First-principles data

## CsMg3ZnPAs2 (Pmm2, No. 25)
LAK results
theoretical lowest direct bandgap: 1.652 eV

## YGaO2S (P4mm, No. 99)
GW (G0W0 from r2SCAN) results
theoretical lowest direct bandgap: 4.039 eV

## CaGe4O9 (C2), +1% biaxial strain in the (010) plane
WC results
theoretical lowest direct bandgap: 3.238 eV

## AuRhS2 (R-3m, No. 166)
hybrid DFT (HSE06) results
theoretical lowest direct bandgap: 2.404 eV
m_h* (harmonic average over directions): 0.809 m0

## CdZn4STe4 (I-4)
rMGGAC results
theoretical lowest direct bandgap: 2.506 eV

## Na5H4F (R-3m, No. 166)
hybrid DFT (HSE06) results
theoretical lowest direct bandgap: 5.408 eV

## MgZnO2 (P4/mmm, No. 123), +3% uniaxial strain along [110]
r2SCAN+D3(BJ) results
theoretical lowest direct bandgap: 3.543 eV
observed: MgZnO2 (alloy, P63mc): band gap = 4.5 eV (film)

## CaMg3Se4 (Cm, No. 8)
hybrid DFT (HSE06) results
theoretical lowest direct bandgap: 3.506 eV

## InGa4P3As2 (R3m, No. 160), +1.5% uniaxial strain along [11-20]
r2SCAN+rVV10 results
theoretical lowest direct bandgap: 1.082 eV

## RaCaPd2O6 (P3m1, No. 156)
hybrid DFT (HSE06) results
theoretical lowest direct bandgap: 3.546 eV
m_h* (harmonic average over directions): 2.700 m0

## β-silicon carbide, +0.5% biaxial strain in the (110) plane
PBEsol+D3 results
theoretical lowest direct bandgap: 4.378 eV
observed: unstrained SiC (3C, F-43m): smallest direct gap = 6.0 eV (298 K)

## Sc2SbAsO6 (R3m, No. 160), -1.6% biaxial strain in the (10-10) plane
DSH results
theoretical lowest direct bandgap: 6.257 eV

## CaBi2SnO6 (R3, No. 146), +0.5% uniaxial strain along [11-20]
AM05 results
theoretical lowest direct bandgap: 3.224 eV

## HgZn5S4Se2 (P3m1, No. 156)
hybrid DFT (HSE06) results
theoretical lowest direct bandgap: 1.937 eV

## InGa4N5 (I-4m2, No. 119)
v2-sregTM results
theoretical lowest direct bandgap: 1.122 eV
observed: In0.20Ga0.80N (alloy, P63mc): band gap = 2.4 eV (film, 298 K, n-type, corrected for Fermi energy using interpolated electron mass, resonant Raman scattering)

## Cd5S4Se (Cm, No. 8)
N12-SX results
theoretical lowest direct bandgap: 1.994 eV